First-principles data

Q: What does PBE give for AlCu2Pt2 (space group I4/mmm, no. 139)?
A: The volume is 13.8 A^3/atom.

Q: What does LDA give for NaCuNb2O6 (space group R3)?
A: The volume is 11.0 A^3/atom.

Q: What does PET-OMat-S (machine-learned potential) give for PtCoFe6 (space group P4/mmm, no. 123) ((100)-plane biaxial strain: -0.8%)?
A: The volume is 12.2 A^3/atom.

Task: estimate the GFN1-xTB (tight binding) result for MnP-type NiSi (remark: doubtful: it relaxed to a cell whose proportions differ from the given one's by over 8%).
Answer: volume 13.9 A^3/atom
As measured, it has a volume of 12.15 Å³/atom (diffraction).